How well do first-principles methods describe EuYbSi4N7 (P63mc)?

### Volume
| source | value | notes |
|---|---|---|
| r2SCAN | 11.63 Å³/atom | calculated |
| measured | 11.62 Å³/atom | 293 K, diffraction |